PW91 gives Al4AgNi2Ir [P4/mmm, #123] (remark: doubtful: it includes the strain energy of another functional's geometry) a formation enthalpy of -0.49 eV/atom.
DFT (r2SCAN) gives ordered Zr0.5Ti0.5O2 [P2_12_12, #18] a formation enthalpy of -3.53 eV/atom. Experimentally, ZrTiO4 (alloy, Pbcn) has a formation enthalpy of -2024 kJ/mol (298 K, oxide-melt solution calorimetry).
LAK predicts that Zn7S6Se [Imm2] (remark: doubtful: it includes the strain energy of another functional's geometry) has a formation enthalpy of -1.08 eV/atom.
DFT-PBE gives cubic LAO [Pm-3m, #221] a formation enthalpy of -3.31 eV/atom. When LaAlO3 (perovskite, R-3c) is measured, the formation enthalpy is -1801.6 kJ/mol (298 K).
DFT-PBEsol predicts that indium(III) fluoride [P321, #150] has a formation enthalpy of -2.48 eV/atom. Experiment gives InF3 (R-3c) a formation enthalpy of -1189 kJ/mol.
DFT-PBEsol gives ordered GeS0.5Se0.5 [Pmmn, #59] a formation enthalpy of -0.27 eV/atom.
DFT-PBEsol predicts that Ni3RuSi4 [Pm, #6] (remark: doubtful: it includes the strain energy of another functional's geometry) has a formation enthalpy of -0.60 eV/atom.
LAK gives LiBiV4O12 [P-1] a formation enthalpy of -2.43 eV/atom.
revTPSS gives PdPtSbPb [P3m1, #156] (remark: doubtful: it includes the strain energy of another functional's geometry) a formation enthalpy of -0.30 eV/atom.
DFT-PBE gives AlW6SiC4 [P-6m2, #187] a formation enthalpy of 0.13 eV/atom.
PET-MAD-S 1.6 (machine-learned potential) predicts that GaIn5Sb3As3 [Cm, #8] has a formation enthalpy of -0.28 eV/atom.
r2SCAN+rVV10 predicts that Ga2PAs [Pmn21] has a formation enthalpy of -0.47 eV/atom.
DFT-PBE gives HfTa3Se5O3 [Pmm2] (remark: doubtful: it includes the strain energy of another functional's geometry) a formation enthalpy of -1.41 eV/atom.
DFT (r2SCAN) gives Hf2TaSi3C6 [P3m1, #156] (remark: doubtful: it includes the strain energy of another functional's geometry) a formation enthalpy of -0.21 eV/atom.
DFT (r2SCAN) gives tetragonal CsPb2Br5 [I4/mcm] (remark: doubtful: it includes the strain energy of another functional's geometry) a formation enthalpy of -1.47 eV/atom.
DFT-PBEsol predicts that NiCo4Ge [P-6m2, #187] has a formation enthalpy of 0.01 eV/atom.
SevenNet-0 (machine-learned potential) gives C14 Os2Y [P6_3/mmc, #194] a formation enthalpy of -0.32 eV/atom. In experiments on it, the formation enthalpy is -74.4 kJ/mol (powder, direct synthesis calorimetry at 1473 K).
DFT-PBEsol gives Na6GeS [P-6m2, #187] a formation enthalpy of -0.34 eV/atom.
DFT (r2SCAN) gives TaNb3P4 [P3m1] (remark: doubtful: it includes the strain energy of another functional's geometry) a formation enthalpy of -0.25 eV/atom.
DFT-PBE gives ordered TaW0.5Mo0.5P2 [Pm, #6] a formation enthalpy of -0.65 eV/atom.
DFT (r2SCAN) gives Ge3Si2C3 [Pm] (remark: doubtful: it includes the strain energy of another functional's geometry) a formation enthalpy of 0.41 eV/atom.
PBE+D3(BJ) predicts that ordered W0.75Mo0.25S0.5Se1.5 [Pm, #6] has a formation enthalpy of -0.67 eV/atom.
DFT (LDA) predicts that Ge2Sc2STe4 [Cm] has a formation enthalpy of -0.80 eV/atom.
PET-OMAD-S (machine-learned potential) predicts that ZnW6SiSe6 [P-6, #174] has a formation enthalpy of -0.06 eV/atom.
PET-MAD-S 1.6 (machine-learned potential) predicts that Hf2TaNbC4 [Imma] (Imma order with 62% unlike pairs) has a formation enthalpy of -0.94 eV/atom.
DFT (r2SCAN) predicts that Al8Cu4Y [I4/mmm, #139] has a formation enthalpy of -0.34 eV/atom.
DFT-PBEsol predicts that BaNCOCl [P2_1/m, #11] (remark: doubtful: it includes the strain energy of another functional's geometry) has a formation enthalpy of -1.61 eV/atom.
DFT (LDA) gives a two-dimensional crystal of lanthanum diiodide a formation enthalpy of -1.80 eV/atom.
DFT-PBEsol predicts that NiCo8Mo [P3m1, #156] has a formation enthalpy of 0.09 eV/atom.
DFT (LDA) gives ordered Sn0.5Ge0.5Se2 [P-3m1, #164] (remark: doubtful: it relaxed to a cell whose proportions differ from the given one's by over 8%) a formation enthalpy of -0.25 eV/atom.
PET-OMat-S (machine-learned potential) gives Ga3PAs2 [Cm, #8] a formation enthalpy of -0.35 eV/atom.
DFT-PBEsol gives ordered In0.4Ga0.6Sb [R3m, #160] a formation enthalpy of -0.08 eV/atom.